Computed values

Crystal & Space group & Case & Method & Result & measured \\
\hline
B1 ScSe & - & substitutional rhenium impurity at the scandium site (Re_Sc), 6.25% Re doping & r2SCAN & lattice constant a 5.494 Å; mean distance from the doped site to its 6 nearest neighbours 2.570 Å; change in volume per atom 1.832 % & - \\
ZrRhP & Pnma & Au substituting for Rh, 1 in 8 & r2SCAN & lattice constant a 6.542 Å; lattice constant b 3.812 Å; lattice constant c 7.449 Å; mean distance from the doped site to its 12 nearest neighbours 2.833 Å; change in volume per atom 1.299 % & - \\
EuAgP & P6₃/mmc & substitutional antimony impurity at the phosphorus site (Sb_P), substitution level 1/8 & PBEsol & lattice constant a 4.364 Å; lattice constant c 7.825 Å; mean distance from the doped site to its 3 nearest neighbours 2.664 Å; change in volume per atom 2.768 % & - \\
wurtzite InAs & - & substitutional aluminum impurity at the indium site (Al_In), 12.5% Al doping & HSE06 & lattice constant a 4.271 Å; lattice constant c 7.015 Å; mean distance from the doped site to its 4 nearest neighbours 2.503 Å; change in volume per atom -2.713 % & - \\
Heusler Co₂MnGa & - & substitutional rhenium impurity at the gallium site (Re_Ga), 12.5% Re doping & PBEsol & lattice constant a 5.661 Å; mean distance from the doped site to its 8 nearest neighbours 2.419 Å; change in volume per atom 1.294 % & - \\
L12 CrPt₃ & - & - & PBEsol & lattice constant a 3.861 Å; density 18.39 g/cm³; mean distance to the nearest neighbour 2.730 Å; mean distance from Cr to its 12 nearest neighbours 2.730 Å & a = 3.873 Å (diffraction) \\
CdCN2 & R-3m & Sb substituting for Cd, 1 in 8 & r2SCAN & lattice constant a 3.616 Å; lattice constant c 14.41 Å; mean distance from the doped site to its 6 nearest neighbours 2.479 Å; change in volume per atom 2.967 % & - \\
MnFe₈Pd₃ & Pmmm & - & PBEsol & lattice constant a 3.986 Å; lattice constant b 4.010 Å; lattice constant c 9.408 Å; density 9.066 g/cm³; mean distance to the nearest neighbour 2.520 Å; mean distance from Mn to its 14 nearest neighbours 2.723 Å & - \\
CrIrGa₂ & Fm-3m & - & PBEsol & lattice constant a 6.027 Å; density 11.64 g/cm³; mean distance to the nearest neighbour 2.610 Å; shortest distance between two atoms 2.610 Å & - \\
Ge2N2O & Cmc21 & In substituting for Ge, 1 in 16 & r2SCAN & lattice constant a 9.450 Å; lattice constant b 5.795 Å; lattice constant c 5.164 Å; mean distance from the doped site to its 4 nearest neighbours 2.067 Å; change in volume per atom 2.425 % & - \\
Sc₂PAsO₈ & Cmmm & - & HSE06 & lattice constant a 6.280 Å; lattice constant b 6.650 Å; lattice constant c 5.743 Å; density 4.484 g/cm³; mean distance to the nearest neighbour 1.784 Å; mean distance from As to its 6 nearest neighbours 1.861 Å & - \\
LaFeSn₃ & I4mm & - & PBEsol & lattice constant a 4.654 Å; lattice constant c 10.74 Å; density 7.865 g/cm³; mean distance to the nearest neighbour 2.619 Å; shortest distance between two atoms 2.402 Å & - \\
ordered YP₀.₈Sb₀.₂ & R-3m & substitutional carbon impurity at the phosphorus site (C_P) (site 1 of 2), substitution level 1/12 & r2SCAN & lattice constant a 4.020 Å; lattice constant c 50.79 Å; mean distance from the doped site to its 6 nearest neighbours 2.632 Å; change in volume per atom -1.914 % & - \\
In₂S₃ & R-3c & substitutional selenium impurity at the indium site (Se_In), 25% Se doping & PBEsol & lattice constant a 6.526 Å; lattice constant c 17.89 Å; mean distance from the doped site to its 6 nearest neighbours 2.556 Å; change in volume per atom 0.164 % & - \\
La₂AuZnSi₂ & P-6m2 & substitutional yttrium impurity at the lanthanum site (Y_La), substitution level 1/8 & r2SCAN & lattice constant a 4.265 Å; lattice constant c 8.695 Å; mean distance from the doped site to its 12 nearest neighbours 3.251 Å; change in volume per atom -1.505 % & - \\
Ag₅Ga₄ & I4/mmm & - & r2SCAN & lattice constant a 10.02 Å; lattice constant c 3.106 Å; density 8.721 g/cm³; mean distance to the nearest neighbour 2.817 Å; shortest distance between two atoms 2.815 Å & - \\
Ni₃ZnSi₂ & P6/mmm & substitutional cobalt impurity at the nickel site (Co_Ni), substitution level 1/18 & r2SCAN & lattice constant a 4.913 Å; lattice constant c 3.687 Å; mean distance from the doped site to its 10 nearest neighbours 2.388 Å; change in volume per atom -0.086 % & - \\
In₂GaAs₃ & P2₁ & - & r2SCAN & lattice constant a 5.975 Å; lattice constant b 5.956 Å; lattice constant c 9.388 Å & - \\
WMoS₃Se & Pm & - & rev-vdW-DF2 & lattice constant a 5.546 Å; lattice constant b 3.207 Å; lattice constant c 6.519 Å; density 6.792 g/cm³; mean distance to the nearest neighbour 2.431 Å; β of the conventional cell 106.4 ° & - \\
ScS & P63/mmc & W substituting for Sc, 1 in 16 & r2SCAN & lattice constant a 3.636 Å; lattice constant c 12.27 Å; mean distance from the doped site to its 6 nearest neighbours 2.558 Å; change in volume per atom -1.187 % & - \\
MoNiCu2 & P4mm & Pt substituting for Ni, 1 in 8 & r2SCAN & lattice constant a 2.606 Å; lattice constant c 7.294 Å; mean distance from the doped site to its 12 nearest neighbours 2.625 Å; change in volume per atom 1.435 % & - \\
ordered Si₃.₅Ge₂.₅C & C2 & substitutional gallium impurity at the silicon site (Ga_Si) (site 2 of 4), 3.57% Ga doping & r2SCAN & lattice constant a 11.56 Å; lattice constant b 5.233 Å; lattice constant c 8.171 Å; mean distance from the doped site to its nearest neighbour 2.063 Å; change in volume per atom 0.393 % & - \\
CoAsS & Pmn2₁ & - & r2SCAN & lattice constant a 3.464 Å; lattice constant b 4.583 Å; lattice constant c 5.544 Å; density 6.261 g/cm³; mean distance to the nearest neighbour 2.268 Å; mean distance from As to its 4 nearest neighbours 2.322 Å & CoAsS (cobaltite, Pca21): density 6.33 g/cm³ (natural mineral) \\
PdTl2 & I4/mcm & Li substituting for Pd, 1 in 8 & r2SCAN & lattice constant a 6.800 Å; lattice constant c 5.878 Å; mean distance from the doped site to its 10 nearest neighbours 2.939 Å; change in volume per atom 0.492 % & - \\
WMoSe₃Te & P-3m1 & substitutional arsenic impurity at the selenium site (As_Se) (site 1 of 3), substitution level 1/24 & r2SCAN+D3(BJ) & lattice constant a 3.364 Å; lattice constant c 26.42 Å; mean distance from the doped site to its 3 nearest neighbours 2.520 Å; change in volume per atom -0.464 % & - \\
Ag₆SiSO₈ & I4₁/amd & substitutional zinc impurity at the silver site (Zn_Ag) (4-fold site), substitution level 1/12 & r2SCAN & lattice constant a 6.787 Å; lattice constant c 18.88 Å; mean distance from the doped site to its 4 nearest neighbours 2.102 Å; change in volume per atom 0.191 % & - \\
BaZn2GeSi & I4mm & - & r2SCAN & lattice constant a 4.520 Å; lattice constant c 10.28 Å & - \\
Ti₃VN₄ & Cmmm & - & r2SCAN & lattice constant a 5.928 Å; lattice constant b 8.404 Å; lattice constant c 2.973 Å & - \\
Al8N7P & Cm & - & r2SCAN & lattice constant a 21.34 Å; lattice constant b 3.197 Å; lattice constant c 5.548 Å & - \\
MgZnGa2Al2O8 & Imm2 & - & r2SCAN & lattice constant a 5.765 Å; lattice constant b 5.845 Å; lattice constant c 8.233 Å & - \\
tetragonal SrTiO₃ & - & substitutional arsenic impurity at the titanium site (As_Ti), substitution level 1/8 & r2SCAN & lattice constant a 5.502 Å; lattice constant c 7.806 Å; mean distance from the doped site to its 6 nearest neighbours 1.848 Å; change in volume per atom -0.838 % & - \\
TiRhCu₂ & I4/mmm & - & r2SCAN & lattice constant a 3.573 Å; lattice constant c 8.161 Å & - \\